tetragonal La₃BiO₄Cl₄ (#107) by DFT-r2SCAN => atomic volume 19.4 A^3/atom
rhombohedral Al₂NP (#160), biaxial ε∥ = +0.75%, (0001) plane by PBE+D3(BJ) => atomic volume 15.0 A^3/atom
orthorhombic HfSi₂C₂Sn (#44) by DFT-r2SCAN => atomic volume 14.9 A^3/atom
rhombohedral TiRuO₃ (#161), pressure: 5 GPa by DFT-r2SCAN => atomic volume 10.1 A^3/atom
orthorhombic ordered Cd₀.₈Zn₀.₂Te (#44), biaxial ε∥ = -3%, (001) plane by vdW-DF-C09 => atomic volume 32.7 A^3/atom
tetragonal ordered PbS₀.₂₅Se₀.₇₅ (#139) by DFT-PBEsol => atomic volume 27.5 A^3/atom
In2CTe (R3m), +0.5% biaxial strain in the (0001) plane by PET-MAD-S 1.6 (machine-learned potential) => atomic volume 25.0 A^3/atom
tetragonal K₂NiO₂ (#139), biaxial ε∥ = -3.6%, (001) plane by PW91 => atomic volume 19.1 A^3/atom; vs measured: unstrained K2NiO2 (I4/mmm): volume 20.06 Å³/atom (diffraction)
orthorhombic Ti₃NbSi₂Ge₂ (#47), pressure: 8 GPa by MACE-MPA-0 (machine-learned potential) => atomic volume 14.9 A^3/atom
tetragonal ordered CuIn₀.₅Ga₀.₅Te₂ (#82), +1.5% strain applied along the [001] axis by PET-MAD-S 1.6+D3(BJ) (machine-learned potential) => atomic volume 28.4 A^3/atom
Cd3Mg3SSe5 (P3m1) by DFT-PBEsol => atomic volume 26.6 A^3/atom
rhombohedral ordered RuGe₀.₇₅Si₀.₂₅ (#146), biaxial ε∥ = -2.25%, (0001) plane by DFT-PBEsol => atomic volume 13.4 A^3/atom